wurtzite MgS, (0001) plane strained biaxially by +0.8% | GLLB-SC | calculated E_g^dir: 6.162 eV
Hf₂N (No. 136) | DFT-PBEsol | D(E) averaged from about 0.2 eV below to about 0.2 eV above E_F: 0.420 states/eV per atom
cuprite (Cu₂O), uniaxial [111] strain of +3% | PBE+D3 (remark: without LO-TO splitting) | maximum zone-center phonon frequency (no LO-TO splitting): 652 cm-1; vs observed: unstrained Cu2O (Pn-3m): highest zone-centre phonon = 79 meV, or 637 cm⁻¹ (Γ4- (Γ15-) mode)
Bi2InSbTe6, sheet, +1.5% biaxial strain in its plane | PW91 (remark: doubtful) | conduction band minimum below the vacuum level: 5.0 eV
hcp Fe (P63/mmc) | DFT-PBE (remark: doubtful) | incompressibility: 291 GPa; vs observed: Fe (α, Im-3m): bulk modulus = 170 GPa
ZrTi₃O₈ (No. 8), at 5 GPa | DFT-PBE | unit-cell parameter a: 12.42 Å | b lattice parameter: 3.788 Å | c: 6.670 Å | D_calc: 4.003 g/cc | nearest-neighbor distance averaged over all atoms: 1.871 Å | d_min(O–first shell): 1.764 Å
orthorhombic ZnGeN2 (Pna21), +1.5% biaxial strain in the (001) plane | DFT-PBEsol | maximum distance from Ge to its first-shell neighbors: 1.893 Å | relative change in the (001) interplanar spacing: -0.770 %
ZnIn₂PbO₆ (No. 187) | DFT (r2SCAN) | V/N: 13 Å^3/atom
Mg₄Se₃S (No. 221), shear strain of +1.2% between the [001] and [110] directions | PBE0@PBE | calculated E_g^dir: 3.388 eV
HfZr₂CrF₁₂ (No. 166), at the lattice parameters of HfZr₂MoF₁₂ | DFT-PBE | D(E) averaged from about 0.4 eV below to about 0.4 eV above E_F: 0.567 states/eV per atom | spin polarisation near the Fermi level: 31.49 % | largest single-site spin moment (m_max): 3.955 μ_B
8H-ZnS (P63mc), -2% biaxial strain in the (0001) plane | DFT-PBEsol | calculated band-gap energy: 1.9 eV; vs observed: unstrained ZnS (8H, P63mc): band gap = 3.83 eV
MgCo2O3 (P3m1) | MACE-MPA-0 (machine-learned potential) | V/N: 12 Å^3/atom
SnSi₃ (No. 115), (110) plane strained biaxially by +2% | DFT-PBEsol | V/N: 24 Å^3/atom
SbGaAs₂ (No. 6) | PET-OMAD-S (machine-learned potential) | ΔH_f: 0.0 eV atom⁻¹
YIn₂AlO₆ (No. 146), at the lattice parameters of ScIn₂AlO₆ | DFT (r2SCAN) | average electron effective mass: 0.35 m₀
AgAu3O2 (R-3m), +1.5% biaxial strain in the (0001) plane | HSE06@PBE | calculated E_g^dir: 1.917 eV
Pb2ZrTiO6 (R3m) | DFT (r2SCAN) (remark: doubtful: it includes the strain energy of another functional's geometry) | energy difference ΔE with respect to the Pmm2 phase: -1.65 meV atom⁻¹
Ga₄PN₃ (No. 215) | DFT-PBEsol | Voigt–Reuss–Hill shear modulus: 81.56 GPa | E_VRH: 206.4 GPa | C11: 217.2 GPa | C12: 111.2 GPa | C44: 108.9 GPa
MgZnSe₂ (No. 156), (0001) plane strained biaxially by +1.6% | PET-OMAD-S+D3(BJ) (machine-learned potential) | lowest zone-center optical phonon frequency (negative if imaginary): 46.26 cm-1
Co6PtNi (P-6m2) | DFT-PBEsol | ΔH_f: 0.0 eV atom⁻¹
RuNiGeSi (No. 99) | SevenNet-0 (machine-learned potential) | lowest zone-center optical phonon frequency (negative if imaginary): -65.28 cm-1
InBSb₂ (No. 156) | PET-OMat-S (machine-learned potential) | C44: 18.74 GPa
WC (No. 186) | DFT-PBEsol | D(E) averaged from about 0.4 eV below to about 0.4 eV above E_F: 0.505 states/eV per atom
SnPt₂S₆ (No. 162), (0001) plane strained biaxially by -1% | SevenNet-l3i5+D3(BJ) (machine-learned potential) | strain energy per atom: 1.808 meV atom⁻¹ | average of the two in-plane principal stresses (tension taken as positive): -1.488 GPa
AlSnTe₂ (No. 123) | DFT (r2SCAN) | ΔH_f: -0.2 eV atom⁻¹
SiO2 (I41/amd) | SevenNet-0 (machine-learned potential) | V/N: 9 Å^3/atom; vs observed: SiO2 (P3221): volume = 13.03 Å³/atom (diffraction)
rhombohedral MoS₂, at 1.5 GPa | PBE+D3(BJ) | static dielectric constant κ: 14; vs observed: MoS2 (2H, P63/mmc) at ambient pressure: static permittivity = 15.4 (in the basal plane, infrared reflectivity)
LuTaO4 (Pnc2) | DFT-PBEsol | incompressibility: 133 GPa
ZrTiSi4 (F222), +4.5% shear strain between [100] and [010] | DFT-PBEsol | nearest-neighbor distance averaged over all atoms: 2.581 Å | d_min(Si–first shell): 2.565 Å | maximum distance from Si to its first-shell neighbors: 3.320 Å
Au4GaAl7 (R3m) | MACE-MPA-0 (machine-learned potential) | ΔH_f: -0.4 eV atom⁻¹
fcc Au | DFT-PBE | V/N: 18 Å^3/atom; vs observed: volume = 16.96 Å³/atom (diffraction)
wurtzite AlN (P63mc), +3.6% shear strain between [0001] and [1-100] | DFT-PBE | static dielectric constant κ: 9; vs observed: unstrained AlN (P63mc): static permittivity = 8.8 (at 10 GHz)